At the PET-OMat-S (machine-learned potential) level, the Nb-Cr-Mn compound Nb4CrMn3 (P4/mmm) shows a bulk modulus of 204 GPa.
According to GGA-PBEsol, the strontium copper manganese phosphide Sr2CuMn3P4 (P-4m2) has a computed band gap of 0.00 eV.
At the r²SCAN level, Al6NP3As2 (Pm) shows an energy of formation of -0.70 eV/atom.
According to PET-OMAD-S (machine-learned potential), the tungsten phosphide W5P4 (I4/m) has an energy of formation of -0.36 eV/atom.
According to HSE06, PtCo3Ni (R3m) (remark: doubtful: the cell isn't fully relaxed) has a computed band gap of 0.00 eV.
At the r²SCAN level, the strontium lanthanum aluminum germanide SrLa2Al2Ge4 (P-1) (P-1 site ordering) shows an energy of formation of -0.66 eV/atom.
At the r²SCAN level, nickel nitride (P6_322) shows a lattice constant a of 4.580 Å, a lattice constant c of 4.245 Å, a density of 8.187 g/cm³, a mean distance to the nearest neighbour of 1.869 Å, a shortest distance from Ni to its first shell of neighbours of 1.869 Å and a longest distance from Ni to its first shell of neighbours of 1.869 Å. Measurements on it find a = 4.594, c = 4.325 Å (powder X-ray diffraction). Measurements on Ni3N (hexagonal, P6322) find a density of 7.66 g/cm³.
At the PET-OMat-S (machine-learned potential) level, the tantalum niobium chromium nitride TaNb2Cr2N5 (Imm2) shows a volume of 10.1 Å³/atom.